Formula, Space group, System, Functional, Remark, Result, experimental value
YAlO3 (yttrium orthoaluminate), "R-3c, rhombohedral", -, DFT-PBEsol, doubtful: the cell is unstable against strain in DFT, bulk modulus 201 GPa, "YAlO3 (GdFeO3-type perovskite, Pnma): bulk modulus = 192 GPa (isothermal, from high-pressure compression)"
cubic zirconium dioxide, -, 3 GPa, PBE0, -, calculated smallest direct gap 6.192 eV, "ZrO2 (monoclinic, P21/c) at ambient pressure: smallest direct gap = 5.3 eV (electron energy loss spectroscopy)"
CuFe, P-6m2, -1% biaxial strain in the (10-10) plane, DFT (r2SCAN), -, volume 11.6 Å³/atom, -
AlLa6Mg, "P4/mmm, tetragonal", +2% axial strain in the [001] direction, DFT-PBE, -, density of states within about 0.2 eV of the Fermi level 1.203 states/eV per atom, -